First-principles data

With SevenNet-l3i5 (machine-learned potential), we obtain for AsCuNa (space group No. 194) a bulk modulus K of 42 GPa.
With MACE-MPA-0 (machine-learned potential), we obtain for Ti2GeSi3 (space group C222) (+5.4% shear strain between [010] and [001]) an energy difference ΔE with respect to the unstrained lattice of 8.118 meV/atom and a σ_shear of 3.145 GPa.
Calculations on CoNiPtSi6 (space group No. 107) with SCAN yield a density of states within about 0.2 eV of the Fermi energy of 0.131 states/eV per atom.
With PET-OMAD-S (machine-learned potential), we obtain for CGa2S (space group No. 156) an atomic volume of 15.8 A^3/atom.
Calculations on AlAsGaSb (space group No. 156) (at 1.5 gigapascals) with GW (G₀W₀@PBE) yield a calculated band gap of 0.81 eV.
With PET-OMat-S (machine-learned potential), we obtain for InGaNAs (space group Pmm2) a bulk modulus K of 80 GPa.
Calculations on CdPb2Te3 (space group C2) with AM05 yield a calculated band gap of 0.66 eV.
Calculations on N3Sc2Y (space group No. 164) with GGA-PBEsol (remark: without LO-TO splitting) yield a highest-frequency Γ mode without LO–TO splitting of 613 cm⁻¹.
With GGA-PBE, we obtain for NiW (space group No. 123) ((001)-plane biaxial strain: -3.6%, cell clamped out of plane) (remark: without LO-TO splitting) a highest-frequency Γ mode without LO–TO splitting of 286 cm⁻¹.
Calculations on Fe3NNi (space group No. 221) (at 6 gigapascals) with GGA-PBEsol yield a cell length a of 3.661 Å, a calculated density of 8.130 g/cm³, a mean nearest-neighbor separation of 1.982 Å, a minimum distance from N to its nearest neighbors of 1.830 Å, a longest N–neighbour distance in the first coordination sphere of 1.830 Å and a dilatation ΔV/V of -4.373 %. In the lab, Fe3NNi (cubic, Pm-3m) at ambient pressure shows a = 3.79 Å (293 K).
With GGA-PBE, we obtain for a 2D sheet of SbScSe2Te (remark: doubtful) an ionisation energy of 4.99 eV.
With PBE+U, we obtain for DyAgCrO4 (space group P4/nmm) a formation energy from the elements of -2.25 eV atom⁻¹.
With GGA-PBE, we obtain for B4Co3Ni5 (space group No. 38) (at 4 gigapascals) a cell length a of 4.210 Å, a b-axis length of 6.998 Å, a unit cell dimension c of 7.005 Å, a calculated density of 8.262 g/cm³, a mean nearest-neighbor separation of 2.066 Å and a minimum distance from Ni to its nearest neighbors of 2.104 Å.
Calculations on CrGaO3 (space group No. 155) with GGA-PBE yield an electron effective mass m* of 3.00 m₀.
Calculations on copper antimony disulfide (space group No. 160) with MACE-MPA-0 (machine-learned potential) yield a formation energy from the elements of -0.03 eV atom⁻¹. In experiments on CuSbS2 (Pnma), the formation enthalpy is -0.3288 eV/atom (powder, 298 K, EMF with a Cu+ solid electrolyte).
Calculations on AlGa2N3 (space group No. 156) ((0001) in-plane biaxial strain of -1.5%) with SevenNet-l3i5+D3(BJ) (machine-learned potential) yield an energy difference ΔE with respect to the unstrained lattice of 6.749 meV/atom and a mean in-plane normal stress in the tension-positive convention of -6.669 GPa.